Computed values

Compound  Space group  Functional  Remark  Result  experimental value
P-3m1 TiTe2(0001) on R-3m MgAl2Se4(0001)  -  r2SCAN+rVV10  this method failed a lab check: work of separation  work of separation 0.275 J/m²  -
film of MoSe2 (0001) [P63/mmc] on CdSe (0001)A [P63mc]  -  r2SCAN+rVV10  -  work of separation 0.332 J/m²; shortest distance across 3.25 Å; interface dipole -0.285 eV  -
La2SnTe  C2/c  r2SCAN+rVV10  -  formation energy -1.4 eV/atom  -
BaTiF6 (11-20) [R-3m]/GaS (0001) [P63/mmc]  -  r2SCAN+rVV10 with HSE06 band edges  -  valence offset (film less substrate) -4.56 eV; conduction offset (film less substrate) -0.200 eV  -
Pm-3m HoTl(110) on I41/a BaWO4(101)  -  r2SCAN+rVV10  this method failed a lab check: work of separation  work of separation 0.850 J/m²  -
bilayer CaHCl  -  r2SCAN+rVV10  this method failed a lab check: normal stiffness  normal stiffness 66.2 GPa/nm  -
CaNb2O6 (100) [Pbcn]/MgMoN2 (10-10) [P63/mmc], lattice match 2  -  r2SCAN+rVV10 with HSE06 band edges  -  valence offset (film less substrate) -4.27 eV; conduction offset (film less substrate) -0.263 eV  -
Ca3SiO (110) [Pnma]/MoSe2 (0001) [P63/mmc]  -  r2SCAN+rVV10 with HSE06 band edges  -  valence offset (film less substrate) 1.14 eV; conduction offset (film less substrate) 0.288 eV  -
film of ScB2 (0001) [P6/mmm] on Cu2GeTe3 (101) [Imm2]  -  r2SCAN+rVV10  -  work of separation 2.39 J/m²; shortest distance across 2.63 Å; contact potential -0.584 eV  -
1L-ZrNCl on a Zn (10-10) electrode  -  r2SCAN+rVV10  -  change of vacuum level on adding the sheet 0.419 eV  -
ZrSSe on WTeS  -  HSE06 with r2SCAN's spin-orbit shift  -  calculated lower sheet's gap 1.65 eV; calculated upper sheet's gap 1.38 eV  -
film of Sn (101) [I41/amd] on Hf3Si2 (100) [P4/mbm], lattice match 2  -  r2SCAN+rVV10  -  work of separation 2.48 J/m²; shortest distance across 2.64 Å; contact potential 0.974 eV  -
ZnC4O4·2H2O  C2/c  r2SCAN+rVV10  -  volume 10 Å³/atom  volume = 10.27 Å³/atom (295 K, diffraction)
film of ScSe (100) [Fm-3m] on SrN2O6 (100) [Pa-3]  -  r2SCAN+rVV10  -  shortest distance across 1.75 Å; interface dipole -1.54 eV  -
2D heterostructure Mo0.25W0.75Se2/WSe2  -  r2SCAN+rVV10 with HSE06 band edges  -  electron barrier from the lower sheet into the upper -0.0691 eV  -
NaH (100) [Fm-3m]/Si (111) [Fd-3m], lattice match 2  -  r2SCAN+rVV10 with HSE06 band edges  -  valence offset (film less substrate) -2.44 eV; conduction offset (film less substrate) 1.34 eV  -